Computed values

Formula; Space group; Case; Functional; Remark; Result; lab value
tetragonal AuCaPbZn₂; I4mm; -; rMS-RPBEl; -; formation energy per atom -0.3 eV per atom; -
tetragonal hafnium diantimonide; P4/nmm; +6.75% shear strain between [110] and [001]; GGA-PBEsol; without LO-TO splitting; top zone-centre optical mode 207 1/cm; -
Ru3NbN4; Pm-3m; -; GAM; doubtful; min. optical phonon freq. at Γ (imag. as negative) -334.6 1/cm; -
monoclinic MgMoSe₄; P2/c; -; PET-OMat-S (machine-learned potential); -; min. optical phonon freq. at Γ (imag. as negative) 31.43 1/cm; -
monoclinic BiInO₄; P2/c; +1.5% biaxial strain in the (001) plane; GGA-PBEsol; -; calculated E_gap 0.0 eV; -
orthorhombic Cd₂Mg₂Se₅Zn; Imm2; -; GGA-PBEsol; -; bulk elastic modulus 52 GPa; -
monoclinic CdSSeZn; Cm; -; HSE; -; calculated E_gap 2.1 eV; Cd0.5Zn0.5S0.5Se0.5 (wurtzite, P63mc): band gap 2.43 eV (film, 300 K, optical transmission)
stannite-type silver zinc tin sulfide; -; -1% biaxial strain in the (110) plane; r²SCAN; -; calculated E_gap 0.7 eV; -
ZrHf3C4; Cmmm; on the lattice of ZrTa3C4; HSE03; -; calculated E_gap 0.0 eV; -
rhombohedral Cd₇Se₃Te₄; R3m; -; HSE; -; formation energy per atom -0.7 eV per atom; -
monoclinic Ba₂BiLaO₆; C2/m; -; r2SCAN+D3(BJ)-ATM; -; ε(0) 23; -
trigonal Al₃Ru₂; P3̄m1; -; r2SCAN+rVV10; -; mean atomic volume 15 A^3/atom; -
tetragonal AuTa; P4/nmm; -; GGA-PBEsol; -; min. optical phonon freq. at Γ (imag. as negative) 50.97 1/cm; -
monoclinic InLu₂S₃Sc₆; C2/m; -; MACE-MPA-0 (machine-learned potential); -; formation energy per atom -1.0 eV per atom; -
Be4Se3O; P-43m; +2% uniaxial strain along [110]; PET-OMat-S (machine-learned potential); -; mean atomic volume 14 A^3/atom; -
LaAg2Al2; I4/mmm; +0.75% biaxial strain in the (110) plane; PET-MAD-S 1.6 (machine-learned potential); "doubtful: it relaxed to a cell whose proportions differ from the given one's by over 8%; without LO-TO splitting"; top zone-centre optical mode 330 1/cm; -
cubic AlCdLaY; F4̄3m; -; MACE-MPA-0 (machine-learned potential); -; "polycrystalline longitudinal elastic wave velocity vl 3.913 km s⁻¹; isotropic aggregate VS 2.165 km s⁻¹; elastic-constant Debye temperature TD 239.2 K"; -
tetragonal AuMoTi₂; P4/mmm; -; HSE; without LO-TO splitting; top zone-centre optical mode 327 1/cm; -
tetragonal Al₃CaPt; I4mm; -; DFT-LDA; -; electronic density of states near the Fermi level (within about 0.2 eV) 0.425 states/eV per atom; -
triclinic Bi₂CaMgN₆Zn₂; P1; -; PET-OMAD-S (machine-learned potential); -; formation energy per atom 0.0 eV per atom; -
cubic Fe₃RuSi₄; Im3̄m; -; GGA-PBEsol; -; "Hill-averaged shear modulus GH 115.6 GPa; VRH-averaged elastic modulus E 302.2 GPa; maximum phonon frequency at Γ (simulation cell) 418.5 1/cm; formation energy referenced to the Pm3̄m phases of FeSi and RuSi 56.48 meV atom⁻¹; polycrystalline Poisson's ratio ν (Hill average) 0.307; polycrystalline longitudinal elastic wave velocity vl 7.546 km s⁻¹"; -
TaSn; P6/mmm; -; HSE; -; calculated E_gap 0.0 eV; -
MgZnO2; P4/mmm; +3% uniaxial strain along [110], other dimensions held; r²SCAN; -; "E_strain 6.499 meV atom⁻¹; tension-positive uniaxial stress 7.069 GPa"; -
cubic carbon; Fd3̄m; +1.5% shear strain between [110] and [001]; HSE; -; calculated E_gap 5.3 eV; unstrained C (diamond, Fd-3m): band gap 5.5 eV (bulk)
trigonal Al₂Ge₂O₈Sr; P3̄; -; HSE; -; calculated Eg (direct) 5.875 eV; -
rhombohedral MoV₄; R3̄m; at 12 GPa; r2SCAN+SOC; -; mean atomic volume 13 A^3/atom; -
rhombohedral Co₃GeLa₂; R3̄m; on the lattice of La2Rh3Ge; HSE; -; min. optical phonon freq. at Γ (imag. as negative) 51.40 1/cm; -
ZrNi3B; Pm-3m; -; GGA-PBEsol; -; formation energy per atom -0.4 eV per atom; -
W4Se3STe4; Cm; -; rVV10; doubtful; electron effective mass 0.67 m_e; -
trigonal Hg₆SSeTe₄; P3m1; -; r²SCAN; -; min. optical phonon freq. at Γ (imag. as negative) 14.38 1/cm; -
monoclinic CdHg₂STe₃Zn; Pm; -; MACE-MPA-0 (machine-learned potential); -; bulk elastic modulus 37 GPa; -
orthorhombic NiPtSr; Imma; -; DFT-LDA; -; electronic density of states near the Fermi level (within about 0.2 eV) 0.815 states/eV per atom; -